First-principles data

Crystal	Symmetry	System	experimental value	Method	Remark	Result
trigonal Hf2VS2Se4	P3m1, no. 156	cell parameters taken from Hf2TaS2Se4	-	MS1	-	net magnetization 0.12 μB/atom
MnNbGaC	P-6m2	-	-	r2SCAN	-	second-order elastic constant C13 93.18 GPa; second-order elastic constant C33 259.0 GPa; second-order elastic constant C44 117.1 GPa; largest on-site spin moment 3.006 μ_B; Hill-averaged Poisson ratio 0.215; vL (polycrystal) 6.288 km s⁻¹
rhombohedral GeTe	-	under +4.5% shear between [1-100] and [11-20]	-	HSE06	-	mean nearest-neighbour distance 2.791 Å; shortest center-to-vertex distance in the Ge coordination polyhedron 2.791 Å; longest Ge bond length in the first coordination shell 3.299 Å
triclinic C10H12Br2CuN4O2	P-1, no. 2	-	volume = 10.84 Å³/atom (123 K, diffraction)	BEEF-vdW	doubtful: it relaxed to a cell whose proportions differ from the given one's by over 8%	volume 12.1 A^3/atom
cubic perovskite SrTaO3	Pm-3m, no. 221	biaxial ε∥ = +4.5%, (110) plane	-	r2SCAN+SOC	-	volume 13.8 A^3/atom
orthorhombic FeNi3Ag	Cmcm, no. 63	-	-	PET-OMat-S (machine-learned potential)	-	Hill-averaged shear modulus GH 65.16 GPa; modulus of elasticity (Hill average) 170.5 GPa; Hill-averaged Poisson ratio 0.308; vL (polycrystal) 5.069 km s⁻¹; speed of sound (shear waves, polycrystal) 2.668 km s⁻¹; Debye temperature derived from elastic moduli 384.5 K
InAl3As2P2	P3m1	-1.5% uniaxial strain along [11-20]	-	HSE06	-	effective mass of electrons 0.35 m₀
C22H18N4O6S2	P21/c	-	-	rVV10	doubtful	effective mass of electrons 5.26 m₀
triclinic Si6CSn4Ge	P1, no. 1	biaxial ε∥ = -1.5%, (010) plane	-	r2SCAN	doubtful: the gap is so narrow that the bands may be crossed or inverted	calculated Eg^dir 0.034 eV
tetragonal Co5Ni3	I-4m2, no. 119	-	-	PBEsol+DMFT	-	highest long-lived on-site d-electron moment in the paramagnetic (PM) phase 1.019 μ_B; largest instantaneous d-shell moment m_inst 1.671 μ_B; QP mass enhancement 2.444
orthorhombic Rb2TlPO4	Imm2, no. 44	-	-	PBEsol	-	volume 18.7 A^3/atom
triclinic C24H12Cl6	P-1, no. 2	-	-	HSE06+D3(BJ)	-	calculated band gap 2.11 eV
Na5CoSeO2	P4/mmm	-	-	AM05+U+SOC	-	largest on-site spin moment 1.913 μ_B; largest absolute orbital contribution to an atom's magnetic moment 0.009 μ_B
tetragonal LuAgOSe	P4/nmm, no. 129	-	-	LDA	-	volume 16.6 A^3/atom
Ne	Fm-3m	-	-	HSE06+D3	doubtful: two programs disagree under rVV10	volume 18.0 A^3/atom
cubic VNi7	Fm-3m, no. 225	+3% equibiaxial strain in (001), other strain components zero	-	LDA	-	net magnetization 0.13 μB/atom
monoclinic Sr2MgO2I2	C2/m, no. 12	-	-	DD-r2SCANH	doubtful: the step to a band edge, which was taken from another method's bands, may not hold here	calculated band gap 5.58 eV
trigonal GeSi5	P-3m1, no. 164	uniaxially strained by -1% along [0001]	-	r2SCAN	without LO-TO splitting	maximum zone-center phonon frequency (no LO-TO splitting) 519 cm⁻¹
tetragonal Tl4CdHgSi2S8	P-42m, no. 111	-	-	r2SCAN	-	ρ 6.014 g cm⁻³; mean nearest-neighbour distance 2.476 Å; unit-cell parameter a 7.811 Å; length of lattice vector c 6.531 Å; S-site bond length averaged over the 2 nearest neighbours 2.373 Å
Cd2OSe	I-42d	-	-	N12	-	volume 21.5 A^3/atom
monoclinic FeAu2Ag6	C2/m, no. 12	-	-	MACE-MPA-0 (machine-learned potential)	-	volume 17.4 A^3/atom
rhombohedral TaNbAgCo3	R3m, no. 160	-	-	r2SCAN	doubtful: the cells may be in different spin or electronic states, so their differences needn't come from the stated change	volume 13.7 A^3/atom
tetragonal Mn8Co10NiPd	I4/mmm, no. 139	biaxial ε∥ = -1.2%, (001) plane	-	PBEsol	-	net magnetization 1.68 μB/atom
monoclinic LaY2Co4Ga2	C2/m, no. 12	uniaxially strained by +1.5% along [001]	-	PBEsol	-	net magnetization 0.08 μB/atom
trigonal CdZrN2	P3m1, no. 156	-	-	HSE06	-	volume 13.8 A^3/atom
triclinic Zn2Si2AsP2Sb	P1, no. 1	-	-	HSE06	-	calculated band gap 1.50 eV
tetragonal Rb2AuBr7	I4/mmm, no. 139	-	-	vdW-DF-C09	-	effective mass of electrons 0.37 m₀
tetragonal TaZr4W5	P4/mmm, no. 123	cell parameters taken from TaNb4W5	-	r2SCAN	-	D(E) averaged from about 0.2 eV below to about 0.2 eV above EF 1.239 states/eV per atom
Mo2ReS3Se3	Cm	-	-	HSE06+D3(BJ)	-	calculated band gap 0.00 eV
tetragonal Rb4TaNb3N8	P-4, no. 81	-	-	SevenNet-l3i5 (machine-learned potential)	-	min. optical phonon freq. at Γ (imag. as negative) -35.09 cm⁻¹
tetragonal ordered ZnSe0.2Te0.8	I-4, no. 82	cell parameters taken from Zn5STe4	-	GW (G0W0@r2SCAN)	-	calculated band gap 2.53 eV
IrAl8	I4/mmm	-	-	HSE06	-	volume 15.4 A^3/atom